First-principles data

## zinc-blende GaAs [F-43m]
PBE+D3(BJ) results
calculated minimum vertical band gap: 0.463 eV
experiment: band gap = 1.35 eV (ZnS type, 298 K)

## cubic SnSe2 (001) surface [Fd-3m], 11.1 Å slab
r²SCAN results
remark: doubtful: it includes the strain energy of another functional's geometry
specific surface energy: 0.30 J m-2

## monoclinic In3Ga3P2Sb4 [P2], neutral P vacancy defect (site 1 of 2), 24-atom cell, μ_i = μ_i(pure element)
GGA-PBE results
remark: doubtful
formation enthalpy: 1.50 eV

## Pb4TeSe3 [Pm-3m]
GGA-PBEsol results
enthalpy of formation: -0.48 eV/atom

## trigonal ordered CrSe0.5Te0.5 [P-3m1], neutral Se on the Te site, 32-atom supercell
LDA results
density of states within about 0.4 eV of the Fermi energy: 0.537 states/eV per atom
spin polarisation of the electronic states near the Fermi level: 63.54 %
M_tot per cell: 62.95 Bohr magnetons
largest atomic spin magnetic moment: 4.179 Bohr magnetons

## monoclinic ordered Hf0.5Zr0.5O2 [Pc], neutral Hf on the Zr site, 24-atom supercell
GGA-PBEsol results
average outward movement of the atoms coordinating the defect site: -0.015 Å
maximum atomic displacement in the host lattice: 0.020 Å

## rhombohedral In2O3, Cd-on-In substitution, 25% Cd doping
PBEsol+D3 results
M_tot per cell: 1 Bohr magnetons
largest atomic spin magnetic moment: 0.178 Bohr magnetons

## rutile HfO2 (001) surface, 6.4 Å slab
GGA-PBEsol results
calculated band gap: 4.19 eV
experiment: bulk HfO2 (phase not stated): band gap = 5.9 eV

## monoclinic Na3ICl2 [C2/c]
GGA-PBEsol results
volume per atom: 25.6 A^3/atom

## CdSb [Pbca]
r²SCAN results
a: 6.543 Å
length of lattice vector b: 8.326 Å
c-axis lattice parameter: 8.640 Å
experiment: a = 6.471, b = 8.253, c = 8.526 Å (diffraction, on the paper's own axes)

## monoclinic ordered Sc0.8In0.2N [C2/m]
r²SCAN results
hole conductivity effective mass (directional harmonic mean): 0.546 m₀

## Al4Ga2Se3S3, sheet
HSEsol results
calculated band gap: 2.81 eV